Simulation summary

Calculations on MgZn$_5$S$_3$Se$_3$ (P3m1) with r2SCAN meta-GGA yield a formation energy of -1.02 eV/atom. Calculations on Ta$_5$Zn (P$\bar{6}$2m) with HSE06 hybrid DFT yield a density of states within about 0.2 eV of the Fermi level of 1.050 states/eV per atom. Calculations on InGaAl₂P₄ (Amm2) with DFT (PBEsol) yield a formation energy of -0.42 eV/atom. With HSE06 hybrid DFT, we obtain for Rb$_2$Li$_2$CaZnSe$_4$ (C222) ([010]–[001] shear strain: +2.25%) a computed smallest direct gap of 3.311 eV. With SevenNet-0 (machine-learned potential), we obtain for Al$_5$PAsSb$_3$ (R3m) a bulk modulus of 55 GPa. Calculations on LuCoSi (P4/nmm) with r2SCAN meta-GGA yield a volume of 16.2 Å³/atom. With HISS+SOC, we obtain for TiRuCoP$_2$ (I$\bar{4}$m2) (with the lattice vectors of ScRuCoP$_2$) a density of states within about 0.2 eV of the Fermi level of 0.270 states/eV per atom. Calculations on GaB2AlN3As (Pm) with DFT-LDA (remark: doubtful: the cell and its end members may not have kept one structure) yield an energy of mixing from Ga3AlN3As and B3AlN3As in the Pm structure of 83.60 meV/atom. Calculations on chalcopyrite-type ZnSiP$_2$ with DFT (PBEsol) yield a volume of 18.7 Å³/atom. With DFT (PBEsol), we obtain for Mg4Hg2Te3S3 (P1) a lowest optical phonon at the zone centre (negative if imaginary) of 27.29 cm⁻¹. In experiments on unstrained Mn2AlB2 (Cmmm), the volume is 9.35 Å³/atom (diffraction). With BEEF-vdW, we obtain for Mn$_2$AlB$_2$ MAB phase ((001) plane strained biaxially by +3%) a volume of 9.5 Å³/atom. With HSE12, we obtain for Pd$_9$CdIn$_2$ (P$\bar{3}$m1) a computed band gap of 0.00 eV. With GFN1-xTB (tight binding), we obtain for 1T-PtS2 (P-3m1) (+1.12% shear strain between [1-100] and [0001]) (remark: doubtful: it relaxed to a cell whose proportions differ from the given one's by over 8%) an energy relative to the unstrained cell of -49.40 meV/atom and a shear stress of 0.678 GPa. With PET-OMAD-S (machine-learned potential), we obtain for Cu$_2$GaBS$_4$ (I$\bar{4}$) a shear modulus (Hill average) of 45.65 GPa, a Young's modulus (Hill average) of 118.8 GPa, a highest zone-centre vibration of the computed cell of 609.6 cm⁻¹, an energy of mixing from CuBS2 and CuGaS2 in the I-42d structure of 8.975 meV/atom, a Poisson's ratio (Hill average) of 0.301 and a longitudinal speed of sound in a polycrystal of 6.052 km/s. Calculations on half-Heusler TaIrSn with DFT-LDA yield a hole mass (harmonic mean over directions) of 0.678 m_e, a shear modulus (Hill average) of 81.42 GPa, a Young's modulus (Hill average) of 216.1 GPa, an elastic constant C11 of 304.4 GPa and an elastic constant C12 of 160.1 GPa. Calculations on Sr$_2$Si$_3$Al (P$\bar{6}$m2) with MACE-MPA-0 (machine-learned potential) yield a shear modulus (Hill average) of 29.54 GPa, a Young's modulus (Hill average) of 74.88 GPa, an elastic constant C11 of 99.04 GPa, an elastic constant C12 of 51.53 GPa, an elastic constant C13 of 26.11 GPa and an elastic constant C33 of 84.42 GPa. With WC, we obtain for Nb3IrNi2 (P4/mmm) a density of states within about 0.4 eV of the Fermi level of 0.946 states/eV per atom. Calculations on BaCdOSe (P63mc) with PET-OMAD-S+D3(BJ) (machine-learned potential) (remark: without LO-TO splitting) yield a highest zone-center phonon frequency of 509 cm-1. Calculations on CaThI4Br2 (C2) with HSE06+D3(BJ) yield a bulk modulus of 17 GPa. With DFT (PBEsol), we obtain for Cs$_2$AgRhCl$_6$ (P$\bar{3}$m1) ((10$\bar{1}$0) plane strained biaxially by +2%) an energy relative to the unstrained cell of 1.565 meV/atom and a mean in-plane stress, positive in tension of 0.427 GPa. With HSE06 hybrid DFT, we obtain for LuZr3 (P-6m2) a volume of 24.9 Å³/atom. Calculations on Lu$_2$AlSn$_3$O$_6$ (C2/m) (with the lattice vectors of Lu$_2$ScSn$_3$O$_6$) with r2SCAN meta-GGA yield a lowest optical phonon at the zone centre (negative if imaginary) of -52.28 cm⁻¹. In experiments on GeO2 (phase not stated), the static permittivity is 7.44 (in the basal plane, 298 K, infrared). Calculations on α-quartz GeO2 (P3121) with DFT (PBEsol) yield a static dielectric constant of 6.4. With PET-MAD-S 1.6 (machine-learned potential), we obtain for ordered YTe$_{0.75}$Se$_{1.25}$ (Fmm2) a volume of 25.2 Å³/atom. With MACE-MPA-0 (machine-learned potential), we obtain for SrCu3Ag2 (Imm2) a volume of 19.0 Å³/atom. With DFT-LDA, we obtain for Mg$_4$ZnSn (P4/mmm) a density of states within about 0.2 eV of the Fermi level of 0.320 states/eV per atom. In experiments on CuInS2 (chalcopyrite, I-42d) at ambient pressure, the thermal conductivity is 0.037 W/(cm K). With PET-MAD-S 1.6 (machine-learned potential), we obtain for roquesite (CuInS$_2$) (P = 3 GPa) a mean lattice thermal conductivity at 300 K of 5.816 W/(m K), a lattice thermal conductivity across the c axis at 300 K of 5.539 W/(m K), a lattice thermal conductivity along the c axis at 300 K of 6.371 W/(m K) and a mean lattice thermal conductivity at 300 K with a single isotope of each element of 5.841 W/(m K). With PBEsol+U, we obtain for CuNO$_3$ (R$\bar{3}$c) (remark: doubtful) a hole mass (harmonic mean over directions) of 2.754 m_e. Calculations on InAlO3 (C2/m) with HSE06+D3(BJ) yield a lowest optical phonon at the zone centre (negative if imaginary) of 106.1 cm⁻¹. With DFT-LDA, we obtain for Sc$_3$Te$_2$Se (P$\bar{3}$m1) a computed band gap of 0.00 eV. Calculations on Sn$_2$TiSe$_6$ (C2/m) with rVV10 yield a lattice constant a of 13.53 Å, a lattice constant b of 3.830 Å, a lattice constant c of 9.132 Å, a density of 5.448 g/cm³, a mean distance to the nearest neighbour of 2.681 Å and a β of the conventional cell of 102.1 °. Calculations on LiZrIrNi (F-43m) with DFT (PBEsol) yield an elastic constant C44 of 60.10 GPa and a Poisson's ratio (Hill average) of 0.435.